| formula | space group | system | theory | remark | result | lab value |
|---|---|---|---|---|---|---|
| rhombohedral BaSc₂Hf₂N₅ | No. 166 | (0001) face | DFT-r2SCAN | - | work function 2.81 eV | - |
| Mg2NiPt9 | P4/mmm | - | DFT-r2SCAN | - | largest atomic moment 0.95 μB; magnetisation 0.00 T; size of the spin polarisation at Fermi level 0.00 %; lead of parallel spins over the best other order -47 meV per magnetic atom | - |
| tetragonal Ba₁₀CuB₅N₁₂ | No. 84 | (110) face | DFT-r2SCAN | may be polar | surface energy 0.67 J/m2 | - |
| TaNb | P4/nmm | - | DFT-r2SCAN | - | magnetic moment 0.00 μB/atom | - |
| triclinic MoSn₁₅Ge₈Si₇Sb | No. 1 | - | DFT-r2SCAN | - | density 5.09 g/cm³; cohesive energy 3.59 eV/atom; states at Fermi level 0.021 per eV per atom | - |
| Ba3Ag2Sc2O5Te2 | I4/mmm | - | DFT-r2SCAN | - | magnetic moment 0.00 μB/atom | - |
| Gd4LuSc3O12 | P-1 | - | DFT-HSE06 | - | calculated band gap 5.47 eV | - |
| rhombohedral Sc₃Co₇B₂ | No. 166 | - | DFT-r2SCAN | - | volume 11.9 Å³/atom | - |
| hexagonal Ti₃Re₂AlB₄ | No. 194 | - | DFT-r2SCAN | - | volume 11.2 Å³/atom | - |
| karrooite (MgTi2O5) | Cmcm | - | r2SCAN, at 300 K with vibrations | - | volume at 300 K with vibrations by r2SCAN 11.48 Å³ per atom | volume 11.37 Å³/atom (diffraction) |
| tetragonal NaAg₃Bi₃AuCr₁₆O₅₆ | No. 79 | gap: HSE06 | the Bethe-Salpeter equation (on r2SCAN's bands) | - | binding energy of the lowest singlet exciton by the Bethe-Salpeter equation 0.451 eV; height of the lowest singlet exciton above the lowest triplet 16.1 meV | - |
| monoclinic Al₂Si₂O₇ | No. 15 | - | the study of doping limits (r2SCAN, against HSE06's band edges) | - | p-type doping limit above the valence-band top 1.21 eV; n-type doping limit below the conduction-band bottom 1.58 eV | - |
| Cs2InBTe5 | Pc | - | r2SCAN+rVV10 | - | formation energy -0.59 eV/atom | - |
| hexagonal Sc₂InSe | No. 194 | (10-10) face | the study of adsorption in HSE06 (starting from r2SCAN's structures) | - | adsorption energy of O by HSE06 -1.88 eV | - |
| hexagonal Y₅IrSn₃ | No. 193 | - | DFT-r2SCAN | - | formation energy -0.87 eV/atom | - |
| tetragonal CoNi₃ | No. 139 | - | DFT-r2SCAN | - | volume 10.6 Å³/atom | - |
| Sc8Zr4Co2RuSnSi2 | Immm | - | DFT-r2SCAN | - | density 5.09 g/cm³; cohesive energy 5.11 eV/atom; states at Fermi level 0.436 per eV per atom | - |
| cubic Ho₅Tm₃Os₂Al₂ | No. 216 | - | DFT-r2SCAN | - | mean energy of a set of vacancies 1.66 eV | - |
| tetragonal tin monoxide | - | - | HSE06+D3 | - | magnetic moment 0.00 μB/atom | - |
| monoclinic GeTa₂O₆ | No. 9 | (100) face | DFT-r2SCAN | - | surface energy 0.53 J/m2 | - |
| orthorhombic Th₂Ni₂In | No. 65 | - | DFT-r2SCAN | - | formation energy -0.52 eV/atom | - |
| orthorhombic Sr₂ZnHfO₅ | No. 46 | - | DFT-r2SCAN | - | density 6.34 g/cm³; energy above competing phases 37 meV/atom; cohesive energy 5.87 eV/atom | - |
| α-LiGaO2 | R-3m | - | DFT-HSE06 | - | calculated least direct gap 6.20 eV; calculated band gap with spin-orbit coupling 6.00 eV | LiGaO2 (Pna21): band gap 5.6 eV (powder, optical band gap), band gap 5.2 eV |
| Ba3PS | P3m1 | - | r2SCAN+rVV10 | the magnetic order is undecided | largest atomic moment 0.07 μB; magnetisation 0.05 T; size of the spin polarisation at Fermi level 33 % | - |